DFT results

When VCr2B2 [Pmma] is calculated with DFT-r2SCAN, the V/N is 9 A^3/atom.
We ran DFT-r2SCAN on ordered Zr0.5Ti0.5Fe2 [P-3m1] and found that its V/N is 14 A^3/atom.
We ran DFT-r2SCAN on SrZnO2 [I-42d] and found that its V/N is 14 A^3/atom. Experiment gives SrZnO2 (Pnma) a volume of 13.90 Å³/atom (diffraction).
We ran DFT-r2SCAN on Ba2Mn2AsP3 [Imm2] and found that its V/N is 24 A^3/atom.
When LaPtGa [P-62m] is calculated with DFT-r2SCAN, the V/N is 22 A^3/atom.
When Si(BO3)Cl [Pc] is calculated with vdW-DF-cx, the V/N is 17 A^3/atom.
We ran DFT-r2SCAN on ordered Cs0.5Rb0.5S [Imm2] and found that its V/N is 41 A^3/atom.
We ran r2SCAN+D4 on Li2Y2HgTeSe4 [R3m] and found that its V/N is 26 A^3/atom.
When RbSiF5 [I4/mmm] is calculated with r2SCAN+rVV10, the V/N is 15 A^3/atom.
When Mn6Zn2N [I4/mmm] is calculated with DFT-r2SCAN, the V/N is 13 A^3/atom.
When Mn3Fe2Cl12 [R-3] is calculated with r2SCAN+rVV10, the V/N is 21 A^3/atom.
We ran r2SCAN+rVV10 on Sb2O3 [P21] (non-spin-polarized) and found that its V/N is 17 A^3/atom. Experiment gives Sb2O3 (Fd-3m) a volume of 17.34 Å³/atom (diffraction).
When TlAg4CuSe3 [Aem2] is calculated with DFT-r2SCAN, the V/N is 21 A^3/atom.
We ran DFT-PBE on Na2B2F7(BF4) [C2] and found that its V/N is 19 A^3/atom.
When GaVO3 [R3c] is calculated with DFT-PBE, the V/N is 10 A^3/atom.
We ran r2SCAN+rVV10 on Rb2AgBSe4 [Cm] and found that its V/N is 30 A^3/atom.